Computed values

Compound & Symmetry & Case & Functional & Remark & Result & experiment \\
\hline
rhombohedral Cu3TeS3Cl & R3m & +3% shear strain between [1-100] and [11-20] & HSE06 & - & computed smallest direct gap 1.760 eV & - \\
ZnIn2Se4 & I-4 & +2% biaxial strain in the (001) plane, other dimensions held & PET-OMAD-S (machine-learned potential) & without LO-TO splitting & highest zone-center phonon frequency 203 cm⁻¹ & - \\
trigonal Ga3Al3N5P & P3m1 & - & HSE03 & - & computed band gap 0.0 eV & - \\
orthorhombic hafnium zirconium oxide (HfZr3O8) & Pmm2 & +1% biaxial strain in the (001) plane & PET-MAD-S 1.6 (machine-learned potential) & - & volume 11 Å³ per atom & - \\
trigonal Sb2O3 & P-3m1 & - & r2SCAN & - & computed smallest direct gap 0.972 eV & Sb2O3 (Pccn): optical gap 3.32 eV (taking the transition as direct, at an unstated temperature, by diffuse reflectance, on a powder) \\
orthorhombic KBSi2O6 & P212121 & at 1.5 GPa & r2SCAN+D3(BJ)-ATM & - & volume 12 Å³ per atom & KBSi2O6 (P212121) at ambient pressure: volume 12.23 Å³/atom (diffraction) \\
tetragonal Li3La intermetallic & P4/mmm & - & PBE & - & lattice constant a 4.473 Å; lattice constant c 5.368 Å; density 2.470 g/cm³; mean distance to the nearest neighbour 3.163 Å & - \\
trigonal In2GaP2As & P3m1 & - & PBEsol & - & formation energy -0.2 eV per atom & - \\
MgTe & Fm-3m & started as rocksalt & B3LYP & - & computed band gap 1.6 eV & MgTe (phase not stated): band gap 3.6 eV \\
monoclinic hafnium titanium molybdenum silicide (HfTiMo2Si8) & Pm & - & r2SCAN & - & computed band gap 0.0 eV & - \\
rhombohedral Cs3LuCl3Br3 & R3m & at 1 GPa & PET-OMat-S (machine-learned potential) & - & volume 41 Å³ per atom & - \\
chalcopyrite BeSiN2 & - & -1.6% uniaxial strain along [001] & mBJ & - & computed band gap 4.9 eV & - \\
tetragonal Cd2SiGeAs4 & I-4 & - & WC & - & formation energy -0.1 eV per atom & - \\
trigonal tungsten molybdenum nitride (WMoN2) & P3m1 & - & PBE & doubtful & mean Fermi velocity 3.508 10⁵ m/s & - \\
trigonal tantalum tungsten molybdenum carbide (TaW2Mo2C5) & P3m1 & P3m1 order with 20% unlike pairs & PBEsol & - & lattice constant a 2.919 Å; lattice constant c 14.16 Å; density 12.72 g/cm³; mean distance to the nearest neighbour 2.186 Å & - \\
LiGaF4 & R-3m & on the lattice of LiInF4 & HSE06@PBE & - & computed smallest direct gap 6.150 eV & - \\
trigonal indium gallium selenide (In3GaSe4) & P3m1 & - & r2SCAN+D3(BJ) & without LO-TO splitting & highest zone-center phonon frequency 267 cm⁻¹ & - \\
3R-InSe & - & - & vdW-DF-cx & - & volume 29 Å³ per atom & - \\
orthorhombic Ni3Cu3Sn2 intermetallic & Pmm2 & +0.5% biaxial strain in the (001) plane & PBEsol & - & density of states within about 0.2 eV of the Fermi level 0.546 states/eV per atom; energy relative to the unstrained cell 0.449 meV/atom; mean in-plane stress, positive in tension 0.995 GPa & - \\
Mg2Zn4S5Se & P3m1 & - & PBE & - & formation energy -1.0 eV per atom & - \\
rhombohedral silver tantalum sulfide (AgTaS3) & R3c & - & PBEsol & - & hole mass (harmonic mean over directions) 1.017 m_e; shear modulus (Hill average) 16.97 GPa; Young's modulus (Hill average) 47.80 GPa; elastic constant C11 126.4 GPa; elastic constant C12 86.10 GPa & - \\
hexagonal tungsten molybdenum sulfide (WMoS4) & P-6m2 & +1% uniaxial strain along [11-20] & optB88-vdW & - & hole mass (harmonic mean over directions) 0.719 m_e; energy relative to the unstrained cell 1.156 meV/atom; uniaxial stress, positive in tension 1.996 GPa & - \\
Pb2HgSeTe2 & P-3m1 & - & PBE & - & volume 31 Å³ per atom & - \\
trigonal VHfSSe3 & P3m1 & - & PBE+D3(BJ) & - & net magnetic moment 0.2 μB per atom & - \\